We ran MACE-MPA-0+D3(BJ) (machine-learned potential) on K4SiGeAs4 [I222] and found that its volume per atom is 29.3 A^3/atom.
When SrCO3 (strontium carbonate) [#160] (under uniaxial strain of +1.5% in the [0001] direction) is calculated with DFT (r2SCAN), the volume per atom is 13.0 A^3/atom. Measurements on unstrained SrCO3 (Pnma) find a volume of 12.84 Å³/atom (diffraction).
When In6NP2As3 [#156] (biaxial ε∥ = -2%, (0001) plane) is calculated with GFN1-xTB (tight binding), the volume per atom is 24.9 A^3/atom.
We ran mBEEF on KNaMg2P2 [#99] and found that its volume per atom is 23.1 A^3/atom.
When WPtNi [#129] is calculated with DFT-PBEsol, the volume per atom is 13.7 A^3/atom.
When CsNaI2 [#129] is calculated with PET-MAD-S 1.6 (machine-learned potential), the volume per atom is 47.3 A^3/atom.
When MnAl3 [Pm-3m] (at 12 GPa) is calculated with hybrid DFT (HSE06) (remark: doubtful), the volume per atom is 14.1 A^3/atom.
When Rh2IrAl3 [P4/mmm] is calculated with optB88-vdW, the volume per atom is 13.8 A^3/atom.
We ran DFT (LDA) on MgZnO2 [#65] (under 4.5 GPa) and found that its volume per atom is 11.6 A^3/atom.
When BaCu2Se2 [#164] is calculated with SevenNet-0 (machine-learned potential), the volume per atom is 23.3 A^3/atom. Experiment gives BaCu2Se2 (Pnma) a volume of 21.75 Å³/atom (diffraction).
We ran MACE-MPA-0 (machine-learned potential) on Ti3NbAl4 [#6] and found that its volume per atom is 16.2 A^3/atom.
When BaLaTi2O5 [#123] is calculated with PBEsol+U, the volume per atom is 13.4 A^3/atom.
When PbSn2HgTe4 [#10] is calculated with r2SCAN+SOC, the volume per atom is 31.8 A^3/atom.
We ran DFT-PBEsol on AlW2Ti [#44] and found that its volume per atom is 15.6 A^3/atom.
When CdZn3Se3Te [#160] is calculated with r2SCAN+rVV10, the volume per atom is 25.2 A^3/atom.
When zincblende magnesium selenide (biaxial ε∥ = +2.4%, (111) plane) is calculated with r2SCAN+D3(BJ), the volume per atom is 26.6 A^3/atom.